{"compound": "NiWP2", "space_group": "No. 194", "method": "r2SCAN meta-GGA", "V/N [Å³ per atom]": 13.4}
{"compound": "Ru5Sc6Si", "space_group": "No. 65", "method": "r2SCAN meta-GGA", "temperature coefficient of resistivity at 300 K [% per K]": 0.37, "electrical resistivity at 77 K [micro-ohm cm]": 1.8, "resistivity of a 8 nm nanowire along the most favorable of the three axes at 300 K [micro-ohm cm]": 16, "300 K current-weighted mean free path of conduction electrons [nm]": 13, "transport relaxation time τtr (Drude model, 300 K) [fs]": 19, "electronic heat conductivity λe at 300 K by the Wiedemann–Franz–Lorenz law [W m⁻¹ K⁻¹]": 58}
{"compound": "ScGdO3", "space_group": "No. 194", "experiment": "ScGdO3 (Pnma): static permittivity = 23.8 (capacitance at room temperature)", "method": "r²SCAN and HSE06", "static dielectric constant ε0": 20.6}
{"compound": "KBS2", "space_group": "R-3c", "system": "holes", "method": "r²SCAN+SOC", "highest power factor normalised by the relaxation time at 300 K [×10¹⁰ W/(m K² s)]": 5.8, "highest power factor normalised by the relaxation time at 600 K [×10¹⁰ W/(m K² s)]": 10, "highest power factor normalised by the relaxation time at 900 K [×10¹⁰ W/(m K² s)]": 12}